Crystal, Symmetry, System, Theory, Remark, Result, experiment
Hf4ZnC3, #166, -, DFT (PBE), -, formation energy per atom -0.8 eV atom⁻¹, -
Ca3N2H4, R-3m, -, r²SCAN+rVV10, -, electron DOS mass 3.30 m0; smallest principal value of the conduction-band effective mass tensor 0.73 m0; electron effective mass in the heaviest direction 1.31 m0; energy separation to the next conduction band at the CBM 2.50 eV; hole DOS mass 4.31 m0; hole effective mass in the lightest direction 1.00 m0, -
Na3(N3)2F, Immm, -, HSE06 hybrid DFT, -, calculated E_g^dir 5.60 eV; crystal density 2.11 g/cm³; decomposition energy ΔE_d (compound minus competing phases) 34 meV atom⁻¹, -
cubic perovskite PrAlO3, -, -, HSE06 hybrid DFT, 4f levels left out, calculated band gap 4.3 eV, -
W2MoMn3B4, #38, -, "r²SCAN, from the Fermi surface", -, average plasma frequency 2.24 eV, -
NaTl2F3, #139, -, r2SCAN meta-GGA, -, average volume per atom 19 Å3/atom, -
CaPtSi, #62, -, r2SCAN meta-GGA, -, width of the hyperbolic energy window 0.00 eV; chroma in the L*a*b* color space 17; CIE 1976 lightness (L*) 76; a* (redness/greenness) 1; b* value 17; lowest plasma energy E_p over electric-field directions 3.47 eV, -
K2Cu2SnTe4, #42, -, r²SCAN+rVV10, -, crystal density 5.33 g/cm³; decomposition energy ΔE_d (compound minus competing phases) 21 meV atom⁻¹; cohesive energy 3.18 eV atom⁻¹, -
LaIr2Si2, #139, -, r2SCAN meta-GGA, -, average volume per atom 18 Å3/atom, volume = 17.18 Å³/atom (diffraction)
Sr2CuSn3, #59, -, "the learned potential PET-MAD, at its own relaxed structure and not DFT's", -, V_0 (MLIP-relaxed structure) 28.56 Å3/atom; MLIP formation energy (MLIP-relaxed structures) -0.573 eV atom⁻¹; ΔE_MLIP vs. competing phases (all phases MLIP-relaxed) 11 meV atom⁻¹, -
SrIBr, #62, -, r²SCAN+rVV10, -, pressure coefficient of the mean refractive index 18.79 10⁻³ per GPa; maximum stress-optic coefficient 8.74 per TPa; maximum M_2 (longitudinal acoustic mode) 13.8 10⁻¹⁵ s³/kg; maximum Brillouin figure of merit n⁷p²/(ρv) 244.2 10⁻⁹ m² s/kg, -
α-Na3PO4, -, -, "r²SCAN, of the electrons alone, at long wavelengths", -, n 1.504; birefringence 0.001, "refractive index = 1.493 (at 589 nm, least principal value)"
BaIrIn2Pb2, #51, -, "r²SCAN, from the optical spectrum", -, conduction-electron plasma energy 3.02 eV, -
Ca4MgGe2N6, Fddd, -, r2SCAN meta-GGA, -, crystal density 3.70 g/cm³; cohesive energy 4.46 eV atom⁻¹, -
LiBaRhF6, #149, -, HSE06 hybrid DFT, -, calculated band gap 4.6 eV, -
full-Heusler MgPd2Sb, -, -, r2SCAN meta-GGA, -, solar absorptivity of a planar surface 43 %; quasi-static Q_LSPR (−ε_1/ε_2) at 633 nm 0.00; reflectance (633 nm) 39 %; visible light transmittance of a film 10 nm thick 27 %, -
ordered SnBr1.75Cl0.25, #6, -, HSE06 hybrid DFT, -, calculated E_g^dir 3.52 eV, -
NaNH2, #5, -, r²SCAN+D3, -, net magnetic moment μ 0.0 μ_B/atom, -
CdSiO3, R-3, -, r2SCAN meta-GGA, -, CBM effective mass 0.33 m0, -
CsCu2S2, #127, -, r²SCAN+rVV10, -, net magnetic moment μ 0.0 μ_B/atom, -
Mn3GeS4, #221, -, "r²SCAN, averaged at 300 K", -, direction-averaged hole mass 0.09 m0, -
Ag2I3Br4, #166, "wavelength: 288, thickness: 10", "r²SCAN, for the best-conducting or the mean polarisation", -, energy ħω_pl of the lowest plasma resonance (highest-conductivity or mean polarisation) 1.14 eV, -
TiVH3, Cmmm, no spin, r2SCAN meta-GGA, -, average volume per atom 8 Å3/atom, -
RbBaSb, #194, temperature: 300, "Boltzmann equation in PET-MAD, on a structure that the potential relaxed and DFT didn't", -, "direction-averaged lattice thermal conductivity at 300 K from the phonon BTE with a machine-learning interatomic potential 0.98 W/m-K; lattice thermal conductivity along the most conductive direction at 300 K from the Boltzmann transport equation with a machine-learned potential 1.02 W/m-K; lattice thermal conductivity along the least conductive direction at 300 K (BTE, machine-learned potential) 0.97 W/m-K; κ_L,max/κ_L,min at 300 K (MLIP, BTE) 1.05; average lattice thermal conductivity without isotope scattering at 300 K from the Boltzmann transport equation with a machine-learned interatomic potential 0.99 W/m-K; mean frequency-normalised phonon linewidth at 300 K from MLIP-based Boltzmann transport 3.8 %", -
Pd2GaSi, Fm-3m, -, PBEsol with the coupling to phonons, -, linear specific heat coefficient 5.31 mJ/(mol K²), -
Pt2CuAg, #164, -, "phonons alone in PBEsol, at 300 K", -, 300 K mean free path of conduction electrons 22.1 nm, -
ThIr3B2, #191, -, r²SCAN+rVV10, -, spin polarization P of the electric current (P < 0 for minority spin) 13 %; r.m.s. velocity on the Fermi surface 6.52 10⁵ m/s; smallest principal value of the plasma frequency tensor 2.90 eV; resistivity–mean free path product 13.9 10⁻¹⁶ Ω m²; product of bulk resistivity and mean free path along the most favourable axis 6.3 10⁻¹⁶ Ω m²; worst-axis ρλ product 35.2 10⁻¹⁶ Ω m², -
K2Be2O3, #166, -, r²SCAN+rVV10, -, formation energy per atom -2.3 eV atom⁻¹, -
TeO2, Fdd2, -, PBE0, -, net magnetic moment μ 0.0 μ_B/atom, -
La4As3, I-43d, -, "PBEsol, quasi-harmonic to first order", -, average linear thermal expansion coefficient from 300 to 1000 K calculated with PBEsol 11.8 ×10⁻⁶ K⁻¹; average linear thermal expansion coefficient at 300 K (PBEsol) 11.2 ×10⁻⁶ K⁻¹; PBEsol Grüneisen parameter γ at 300 K 1.47; (∂P/∂T)_V at 300 K from PBEsol 2.26 MPa/K, -
CsBeH3, Immm, -, G0W0 with spin-orbit coupling, -, calculated band gap 7.3 eV, -
MgAuIn, #216, -, r2SCAN meta-GGA, -, net magnetic moment μ 0.0 μ_B/atom, -